Formula & Space group & Case & Functional & Remark & Result & experimental value \\
\hline
TaSi3C2Ge2 & P3m1 & - & DFT (PBEsol) & - & formation energy 0.1 eV atom⁻¹ & - \\
c-indium sesquioxide & - & ε_biax = -3% in the (001) plane, all other strains zero & PET-OMAD-S (machine-learned potential) & - & total energy per atom referenced to zero strain 26.88 meV atom⁻¹; average in-plane stress (tensile positive) -11.81 GPa & - \\
4H-tin(IV) sulfide & - & (0001) in-plane biaxial strain of +1.6% & PBE+D3(BJ) & without LO-TO splitting & top zone-centre optical mode 338 cm-1 & unstrained SnS2 (P-3m1): highest zone-centre phonon 339 cm⁻¹ (single crystal, room-temperature far-infrared reflectivity) \\
In2GeS & R3m & - & SevenNet-0 (machine-learned potential) & - & Voigt–Reuss–Hill shear modulus 9.23 GPa; VRH-averaged elastic modulus E 25.57 GPa; c11 46.88 GPa; c12 32.44 GPa; c13 29.76 GPa; c33 58.77 GPa & - \\
Y2NiTiO6 & P4/mmm & - & DFT (PBE) & not the ground state & formation energy -2.6 eV atom⁻¹ & - \\
Ge3Sn & Cm & - & DFT (PBE) & - & DOS near EF (about ±0.4 eV) 0.080 states/eV per atom & - \\
KH2PO3S & Cm & - & DFT (PBEsol) & without LO-TO splitting & top zone-centre optical mode 2271 cm-1 & - \\
YBiSbO4Br & I4/mmm & (001) in-plane biaxial strain of -0.75% & DFT (PBEsol) & - & volume per atom 16 Å³ per atom & - \\